Calculated properties

Crystal  Space group  Method  Remark  Result  experiment
TlNaCdO2  C2/m  B3LYP  -  volume per atom 19.4 A^3/atom  -
Gd2S3-type yttrium sesquioxide  Pnma  GGA-PBEsol  without LO-TO splitting  ω_max(Γ) 587 cm-1  Y2O3 (Ia-3): highest zone-centre phonon 592 cm⁻¹ (powder, Raman)